Crystal, Space group, Case, Method, Result, measured
CaZnSi, "P4/nmm, #129", -, DFT (PBEsol), min. optical phonon freq. at Γ (imag. as negative) 112.0 1/cm; ab-plane electron-phonon resistivity at 300 K 35.66 μΩ cm; λ 0.255; electronic MFP λe (T = 300 K) 8.922 nm, -
Na₃TeF, "Pm3̄m, #221", -, r2SCAN meta-GGA, a-axis lattice constant 4.668 Å; D_calc 3.520 g/cm^3; ⟨dNN⟩ 2.527 Å; shortest F–neighbor distance in the first coordination shell 2.334 Å; maximum first-shell F–neighbour separation r_max 2.334 Å, "a = 4.703 Å (powder, X-ray diffraction)"
dizinc titanate (Zn₂TiO₄), "P3̄m1, #164", -, rigid-ion Morse (force field), min. optical phonon freq. at Γ (imag. as negative) -69.67 1/cm, -
Au₃Cu₅, "Cmmm, #65", at p = 3 GPa, DFT (PBEsol), mean density of states in a window of roughly ±0.2 eV centred on EF 0.287 states/eV per atom, -
Na₂HfSeO₆, "R3̄, #148", -, HSE06 hybrid DFT, min. optical phonon freq. at Γ (imag. as negative) 73.63 1/cm, -
MgSrCu₂, "P6₃/mmc, #194", -, DFT (PBEsol), ΔEf -0.04 eV atom⁻¹, -
Ga₄AlAs₃N₂, "C2, #5", at p = 12 GPa, PET-OMAD-S (machine-learned potential), min. optical phonon freq. at Γ (imag. as negative) 102.4 1/cm, -
In2Ga3As2Sb3, Imm2, -, PET-MAD-S 1.6 (machine-learned potential), mean atomic volume 28.7 Å3/atom, -
delta-Pd₂Al₃, "P3̄m1, #164", at p = 3 GPa, DFT (PBEsol), mean density of states in a window of roughly ±0.2 eV centred on EF 0.230 states/eV per atom, -
AuSnSb, "Pmn2₁, #31", constrained to the NiSnSb lattice, HSE06 hybrid DFT, mean density of states in a window of roughly ±0.2 eV centred on EF 0.354 states/eV per atom, -
potassium hexafluoroosmate(V) (KOsF₆), "R3̄m, #166", -, HSE06 hybrid DFT, mean atomic volume 16.3 Å3/atom, KOsF6 (R-3): volume 15.14 Å³/atom (diffraction)
Al₃B₄N₇, "R3m, #160", -, DFT (PBEsol), static dielectric constant κ 9.6, -